Computed values

monoclinic HfZrO4 (010) surface (space group P21/m), 5.4 Å film by GGA-PBEsol → mean distance to the nearest neighbour 2.066 Å, distance between the film's outermost nuclei 4.614 Å, shortest distance between two atoms 2.013 Å
monoclinic HfZrMo2C4 (space group C2/m) by PET-MAD-S 1.6 (machine-learned potential) → lowest optical phonon at the zone centre (negative if imaginary) 74.58 cm⁻¹
AgAl (space group P-6m2), (11-20) surface, 4.4 Å film by revPBE+D3(BJ) → work function 4.30 eV
trigonal MgZnO2 (space group P3m1), substitutional nitrogen on the oxygen site (N_O) (site 1 of 8), 4.17% N by GGA-PBEsol → net spin moment of the cell 1 μB, largest spin moment on one atom 0.499 μB
trigonal InAlN2 (11-20) surface (space group P3m1), 6.6 Å film by HSE06@PBE → ionization energy 6.21 eV
GeO2 (space group C2/m), (001) surface, 12.8 Å film by GGA-PBE → mean distance to the nearest neighbour 1.820 Å, distance between the film's outermost nuclei 11.38 Å, shortest distance between two atoms 1.728 Å
Nb2CS2 (space group R-3m) by r²SCAN → density of states within about 0.4 eV of the Fermi level 0.275 states/eV per atom
TiVCo2Si2 (space group Pmn21), (100) surface, 5.4 Å film by DFT-LDA (remark: doubtful: it includes the strain energy of another functional's geometry) → surface energy 3.20 J/m²
C54 TiGe2 (space group Fddd), substitutional tantalum on the titanium site (Ta_Ti), 25% Ta by MS2 → density of states within about 0.4 eV of the Fermi level 0.310 states/eV per atom
monoclinic MgZn2CdO4 (space group Pm) by DFT-LDA (remark: doubtful: it includes the strain energy of another functional's geometry) → formation energy -1.83 eV per atom
monoclinic TaTiAl8 (110) surface (space group P2/m), 5.1 Å film by r²SCAN (remark: doubtful) → density of states within about 0.2 eV of the Fermi level 0.611 states/eV per atom
MnP-type NiSi by GGA-PBE → density of states within about 0.4 eV of the Fermi level 0.291 states/eV per atom
triclinic GaAl2PSbAs (space group P1) by PBEsol+D3 (remark: doubtful: it includes the strain energy of another functional's geometry) → formation energy -0.32 eV per atom
rock-salt ZnO by PBE0@PBE → calculated smallest direct gap 4.510 eV; vs measured: ZnO (P63mc): band gap 3.2 eV (bulk)
monoclinic GeSi5N8 (space group Pm) by HSE → calculated widest gap near the Fermi level 5.418 eV, calculated gap between filled and empty levels 5.418 eV
HfTaC2 (space group R-3m) by PW91 → density of states within about 0.4 eV of the Fermi level 0.262 states/eV per atom
omega-phase Zr by r²SCAN → volume 23.1 Å³ per atom; vs measured: Zr (Im-3m): volume 23.72 Å³/atom (diffraction)
tetragonal CuPbO2 (space group P4mm) by rev-vdW-DF2 → volume 14.9 Å³ per atom
monoclinic KRbTa2O6 (space group C2/m) by DFT-LDA (remark: doubtful: it includes the strain energy of another functional's geometry) → formation energy -3.04 eV per atom
tetragonal TiVO4 (100) surface (space group I-4m2), 3.8 Å film by GGA-PBE → magnetic moment 0.14 μB per atom
monoclinic Sn4S7Se (space group Cm), 2D slab, 2 layers by PBE+D3(BJ) (remark: doubtful) → electron effective mass 0.39 electron masses
Al, (111)-oriented film, about 12 Å thick, with Cu for the outermost Al by GGA-PBE → mean distance to the nearest neighbour 2.604 Å, height between the outermost atoms 8.519 Å, distance from a replaced site to the nearest atom of the rest of the film 2.543 Å
PtNiGe2, (010)-oriented film, about 11 Å thick (on the ordered crystal's own axes), with Al for the outermost Ge by r2SCAN+SOC → work function 4.36 eV
CuPt-ordered InGaSb2 (11-20) surface (space group R3m), 9.1 Å film by GGA-PBE → surface energy 0.35 J/m²